{"formula": "Al1 Ni2 Ta1", "sg": "Fm-3m", "xc": "PET-OMat (a learned potential that was trained on PBE), at its own relaxed structure and not DFT's", "volume [Å3/atom]": 13.3}
{"formula": "Al3 Li1 N4 Sr1", "sg": "P-1", "xc": "HSEsol", "calculated smallest valence-to-conduction band separation at the same k-point [eV]": 4.34}
{"formula": "cubic V3Si", "experiment": "Young's modulus 213 GPa (ultrasonic), Poisson's ratio 0.298, C11 233.6 GPa (A15, single crystal, 77 K), C12 120.9 GPa (A15, single crystal, 298 K)", "xc": "revTPSS", "orientation-averaged shear modulus G [GPa]": 58.0, "isotropic modulus of elasticity E [GPa]": 160, "ν_iso": 0.375, "C11 [GPa]": 268, "C12 [GPa]": 185, "C13 [GPa]": 185}
{"formula": "Al2 Fe3 O12 Si3", "sg": "Ia-3d", "xc": "optB86b-vdW", "spin contribution to the Fe magnetic moment [μB]": 3.45}